Computed values

Task: estimate the PBE+U result for LiEu2Ge2 [#127].
Answer: net magnetization 2.92 μB/atom

Task: estimate the PET-OMat-S (machine-learned potential) result for TiW4 [#69] ((001)-plane biaxial strain: -1.6%).
Answer: total energy per atom referenced to zero strain 10.94 meV atom⁻¹ and direction-averaged in-plane stress σ_ip (positive for tension) -7.018 GPa

Q: What does MACE-MPA-0 (machine-learned potential) give for tetragonal monostrontium ruthenate [#140] ((001)-plane biaxial strain: +1.2%)?
A: The atomic volume is 12.7 Å³ per atom.
Measurements on unstrained SrRuO3 (Pnma) find a volume of 12.08 Å³/atom (diffraction).

Q: What does DFT-PBEsol give for CrTiHfN3 [P3m1] (-1% biaxial strain in the (0001) plane)?
A: The net magnetization is 0.36 μB/atom.

Task: estimate the DFT-PBE result for CoNi2Cu [#10] ((010)-plane biaxial strain: -1.2%).
Answer: net magnetization 0.67 μB/atom

Q: What does DFT (LDA) give for InBAl2As4 [#6] (remark: without LO-TO splitting)?
A: The highest Γ-point phonon frequency is 576 cm-1.

Task: estimate the DFT (LDA) result for a 2D sheet of CuBr (cuprous bromide) (remark: doubtful).
Answer: directionally averaged hole effective mass (harmonic mean) 1.050 m₀

Task: estimate the MACE-MPA-0 (machine-learned potential) result for ordered Ba0.5Sr0.5NbO3 [#123] ((001)-plane biaxial strain: -0.75%).
Answer: atomic volume 13.8 Å³ per atom

Q: What does DFT-PBEsol give for HfZr2SnO8 [#38] (+6.75% shear deformation between [001] and [100])?
A: The total energy per atom referenced to zero strain is 1.962 meV atom⁻¹ and the τ is 1.419 GPa.

Q: What does DFT (LDA) give for ordered Hf0.5Zr0.5TaO4 [#115] (remark: doubtful)?
A: The N(E) within ~0.4 eV of E_F is 0.548 states/eV per atom.

Q: What does DFT-PBEsol give for Ti2CoCu [#123]?
A: The atomic volume is 13.3 Å³ per atom.

Q: What does DFT-r2SCAN give for CsCl-type ScAl ((001)-plane biaxial strain: -1.2%)?
A: The N(E) within ~0.2 eV of E_F is 0.379 states/eV per atom, the mean Fermi speed is 4.954 10⁵ m/s, the total energy per atom referenced to zero strain is 1.158 meV atom⁻¹ and the direction-averaged in-plane stress σ_ip (positive for tension) is -0.776 GPa.